Simulation summary

1. monoclinic Hf1 N1 Ta1 in Pm: PET-OMat-S (machine-learned potential) modulus of rigidity (Hill average) 111.4 GPa, E<sub>VRH</sub> 286.4 GPa, polycrystalline Poisson's ratio ν (Hill average) 0.286, speed of sound (longitudinal, polycrystalline) 5.076 km/s, polycrystalline transverse sound velocity 2.779 km/s, Debye characteristic temperature from elastic data 379.8 K
2. zinc blende gallium antimonide, at p = 4 GPa: PBE+D3(BJ) modulus of rigidity (Hill average) 32.57 GPa, E<sub>VRH</sub> 84.45 GPa, stiffness matrix element C11 98.42 GPa, stiffness matrix element C12 54.40 GPa, stiffness matrix element C44 42.36 GPa; vs experimental value: GaSb (F-43m) at ambient pressure: shear modulus = 34.2 GPa (isotropic average of measured elastic constants); GaSb (ZnS type, F-43m) at ambient pressure: C44 = 43.2 GPa (single crystal, adiabatic); GaSb (cubic, F-43m) at ambient pressure: C11 = 88.4 GPa (single crystal), C12 = 40.23 GPa; GaSb (sphalerite, F-43m) at ambient pressure: Young's modulus = 76 GPa
3. trigonal C1 Ge1 Pb2 in P3m1: PET-OMAD-S (machine-learned potential) modulus of rigidity (Hill average) 16.98 GPa, E<sub>VRH</sub> 45.85 GPa, stiffness matrix element C11 66.70 GPa, stiffness matrix element C12 40.29 GPa, stiffness matrix element C13 39.61 GPa, stiffness matrix element C33 91.82 GPa
4. cubic CaTiO3 in Pm-3m: SevenNet-0 (machine-learned potential) modulus of rigidity (Hill average) 97.69 GPa, E<sub>VRH</sub> 247.3 GPa, stiffness matrix element C11 322.0 GPa, stiffness matrix element C12 103.0 GPa, stiffness matrix element C44 90.53 GPa; vs experimental value: CaTiO3 (perovskite, Pnma): shear modulus = 104 GPa (isotropic aggregate value)
5. orthorhombic C1 O6 Ti2 in C222: SevenNet-0 (machine-learned potential) modulus of rigidity (Hill average) 22.07 GPa, E<sub>VRH</sub> 61.42 GPa
6. rhombohedral Au2 In3 Sb1 in R3m: PET-OMAD-S (machine-learned potential) modulus of rigidity (Hill average) 7.06 GPa, E<sub>VRH</sub> 20.49 GPa, stiffness matrix element C11 81.89 GPa, stiffness matrix element C12 68.62 GPa, stiffness matrix element C13 64.57 GPa, stiffness matrix element C33 79.71 GPa
7. orthorhombic Ca1 I3 Na1 in Pnma: PET-OMAD-S (machine-learned potential) modulus of rigidity (Hill average) 4.60 GPa, E<sub>VRH</sub> 11.70 GPa, polycrystalline Poisson's ratio ν (Hill average) 0.271, speed of sound (longitudinal, polycrystalline) 1.944 km/s, polycrystalline transverse sound velocity 1.090 km/s, Debye characteristic temperature from elastic data 107.4 K
8. FeMnNi in P3m1: PET-OMat-S (machine-learned potential) modulus of rigidity (Hill average) 107.2 GPa, E<sub>VRH</sub> 249.2 GPa, stiffness matrix element C11 291.9 GPa, stiffness matrix element C12 52.09 GPa, stiffness matrix element C13 15.58 GPa, stiffness matrix element C33 356.9 GPa; vs experimental value: FeMnNi (alloy, Fm-3m): shear modulus = 76.1 GPa (293 K)
9. orthorhombic K1 Na2 Se3 in Amm2: SevenNet-l3i5 (machine-learned potential) modulus of rigidity (Hill average) 8.88 GPa, E<sub>VRH</sub> 23.37 GPa
10. cubic Ge1 Hf1 O6 Sr2 in Fm-3m: MACE-MPA-0 (machine-learned potential) modulus of rigidity (Hill average) 100.0 GPa, E<sub>VRH</sub> 249.7 GPa, stiffness matrix element C11 297.8 GPa, stiffness matrix element C12 99.04 GPa, stiffness matrix element C44 100.4 GPa
11. tetragonal Ba1 O8 Pb1 W2 in I-4: PET-MAD-S 1.6 (machine-learned potential) modulus of rigidity (Hill average) 15.95 GPa, E<sub>VRH</sub> 44.37 GPa, stiffness matrix element C11 96.13 GPa, stiffness matrix element C12 72.26 GPa, stiffness matrix element C13 48.56 GPa, stiffness matrix element C33 86.37 GPa
12. rock salt tin monoselenide: r2SCAN meta-GGA modulus of rigidity (Hill average) 32.32 GPa, E<sub>VRH</sub> 80.81 GPa, stiffness matrix element C11 137.5 GPa, stiffness matrix element C12 12.10 GPa, stiffness matrix element C44 20.04 GPa, polycrystalline Poisson's ratio ν (Hill average) 0.250; vs experimental value: SnSe (Pnma): Poisson's ratio = 0.37 (ultrasonic pulse echo); SnSe (α, Pnma): shear modulus = 16 GPa, Young's modulus = 39 GPa
13. HfPtSi in F-43m: PET-MAD-S 1.6+D3(BJ) (machine-learned potential) modulus of rigidity (Hill average) 69.65 GPa, E<sub>VRH</sub> 184.8 GPa, stiffness matrix element C11 251.7 GPa, stiffness matrix element C12 140.7 GPa, stiffness matrix element C44 81.04 GPa, polycrystalline Poisson's ratio ν (Hill average) 0.327
14. NaSbTe2 in P4/mmm: DFT (PBEsol) modulus of rigidity (Hill average) 16.13 GPa, E<sub>VRH</sub> 43.08 GPa, relative energy E<sub>rel</sub> (reference: P3m1 structure) -65.92 meV atom⁻¹, polycrystalline Poisson's ratio ν (Hill average) 0.335
15. monoclinic As4 Mg4 Rb1 Sc1 in P2/m: PET-OMat-S (machine-learned potential) modulus of rigidity (Hill average) 30.94 GPa, E<sub>VRH</sub> 76.16 GPa
16. PbSi2N4 in I-42d: GFN1-xTB (tight binding) modulus of rigidity (Hill average) 64.63 GPa, E<sub>VRH</sub> 167.2 GPa, stiffness matrix element C11 201.0 GPa, stiffness matrix element C12 101.0 GPa, stiffness matrix element C13 104.2 GPa
17. rhombohedral Al1 Fe1 La2 O6 in R-3: SevenNet-l3i5 (machine-learned potential) modulus of rigidity (Hill average) 74.55 GPa, E<sub>VRH</sub> 190.5 GPa, stiffness matrix element C11 253.2 GPa, stiffness matrix element C12 107.5 GPa, stiffness matrix element C13 71.81 GPa, stiffness matrix element C33 274.6 GPa
18. Mo3Ag in P2/m: PET-OMAD-S (machine-learned potential) modulus of rigidity (Hill average) 66.64 GPa, E<sub>VRH</sub> 181.6 GPa, polycrystalline Poisson's ratio ν (Hill average) 0.362, speed of sound (longitudinal, polycrystalline) 5.410 km/s, polycrystalline transverse sound velocity 2.513 km/s, Debye characteristic temperature from elastic data 337.4 K
19. NbP in I41md: SevenNet-0 (machine-learned potential) modulus of rigidity (Hill average) 68.67 GPa, E<sub>VRH</sub> 182.7 GPa, stiffness matrix element C11 290.6 GPa, stiffness matrix element C12 158.6 GPa, stiffness matrix element C13 127.0 GPa, stiffness matrix element C33 229.3 GPa; vs experimental value: C11 = 350 GPa (tetragonal non-centrosymmetric, single crystal, 77 K, ultrasound pulse-echo), C33 = 280 GPa (tetragonal, 1.8 K, ultrasound pulse-echo with density)
20. Ba2SnPbO6 in P4/mmm: PBE+D3 (remark: doubtful) modulus of rigidity (Hill average) 77.85 GPa, E<sub>VRH</sub> 192.7 GPa, stiffness matrix element C11 246.0 GPa, stiffness matrix element C12 61.84 GPa, stiffness matrix element C13 60.89 GPa, stiffness matrix element C33 243.3 GPa
21. rhombohedral Co7 Mo3 Ti3 in R3m: MACE-MPA-0 (machine-learned potential) modulus of rigidity (Hill average) 70.90 GPa, E<sub>VRH</sub> 189.7 GPa, stiffness matrix element C11 302.9 GPa, stiffness matrix element C12 152.5 GPa, stiffness matrix element C13 133.5 GPa, stiffness matrix element C33 310.1 GPa
22. rhombohedral ordered MgSn<sub>0.5</sub>Si<sub>0.5</sub>O<sub>3</sub> in R3: rigid-ion Morse (force field) modulus of rigidity (Hill average) 74.30 GPa, E<sub>VRH</sub> 193.5 GPa, stiffness matrix element C11 328.6 GPa, stiffness matrix element C12 140.4 GPa, stiffness matrix element C13 76.69 GPa, stiffness matrix element C33 252.6 GPa
23. hexagonal Hg1 Te3 Zn2 in P6<sub>3</sub>mc: Stillinger-Weber (force field) modulus of rigidity (Hill average) 18.15 GPa, E<sub>VRH</sub> 48.48 GPa, stiffness matrix element C11 79.13 GPa, stiffness matrix element C12 38.75 GPa, stiffness matrix element C13 33.67 GPa, stiffness matrix element C33 72.93 GPa
24. rhombohedral Co1 Pt1 Si4 in R-3m: MACE-MPA-0 (machine-learned potential) modulus of rigidity (Hill average) 42.98 GPa, E<sub>VRH</sub> 118.6 GPa, stiffness matrix element C11 215.8 GPa, stiffness matrix element C12 121.8 GPa, stiffness matrix element C13 141.6 GPa, stiffness matrix element C33 246.7 GPa
25. cubic WSe<sub>3</sub> (tungsten triselenide) in Pm-3m: PET-OMAD-S (machine-learned potential) modulus of rigidity (Hill average) 29.46 GPa, E<sub>VRH</sub> 79.19 GPa, stiffness matrix element C11 187.3 GPa, stiffness matrix element C12 33.40 GPa, stiffness matrix element C44 13.44 GPa
26. trigonal ordered Cd<sub>0.5</sub>Hg<sub>0.5</sub>Te in P3m1: Stillinger-Weber (force field) modulus of rigidity (Hill average) 17.09 GPa, E<sub>VRH</sub> 45.20 GPa, stiffness matrix element C11 66.61 GPa, stiffness matrix element C12 31.94 GPa, stiffness matrix element C13 28.80 GPa, stiffness matrix element C33 69.58 GPa
27. rhombohedral Co1 O1 Pt1 Se1 in R3m: PET-MAD-S 1.6 (machine-learned potential) modulus of rigidity (Hill average) 64.73 GPa, E<sub>VRH</sub> 172.7 GPa, stiffness matrix element C11 214.9 GPa, stiffness matrix element C12 121.8 GPa, stiffness matrix element C13 110.7 GPa, stiffness matrix element C33 543.4 GPa
28. rhombohedral ordered AlP<sub>0.5</sub>As<sub>0.5</sub> in R3m, in the Ga<sub>2</sub>PAs lattice: DFT (PBE) modulus of rigidity (Hill average) 44.18 GPa, E<sub>VRH</sub> 109.8 GPa, stiffness matrix element C11 137.7 GPa, stiffness matrix element C12 41.98 GPa, stiffness matrix element C13 33.44 GPa
29. 1T-ZrSe2 in P-3m1: DFT-LDA modulus of rigidity (Hill average) 27.24 GPa, E<sub>VRH</sub> 66.47 GPa, stiffness matrix element C11 119.2 GPa, stiffness matrix element C12 23.30 GPa, stiffness matrix element C13 11.00 GPa, stiffness matrix element C33 55.28 GPa
30. trigonal Mn1 Nb1 P2 in P-3m1: PET-OMat-S (machine-learned potential) modulus of rigidity (Hill average) 90.31 GPa, E<sub>VRH</sub> 222.8 GPa, stiffness matrix element C11 181.9 GPa, stiffness matrix element C12 67.34 GPa, stiffness matrix element C13 136.3 GPa, stiffness matrix element C33 349.8 GPa
31. trigonal Al2 In4 P3 Sb3 in P3m1: MACE-MPA-0 (machine-learned potential) modulus of rigidity (Hill average) 22.18 GPa, E<sub>VRH</sub> 58.57 GPa, stiffness matrix element C11 90.38 GPa, stiffness matrix element C12 39.62 GPa, stiffness matrix element C13 34.17 GPa, stiffness matrix element C33 93.11 GPa
32. trigonal Co1 Mg1 O2 in P3m1: PET-OMat-S (machine-learned potential) (remark: not the ground state) modulus of rigidity (Hill average) 36.19 GPa, E<sub>VRH</sub> 98.72 GPa, stiffness matrix element C11 179.7 GPa, stiffness matrix element C12 107.9 GPa, stiffness matrix element C13 92.98 GPa, stiffness matrix element C33 149.2 GPa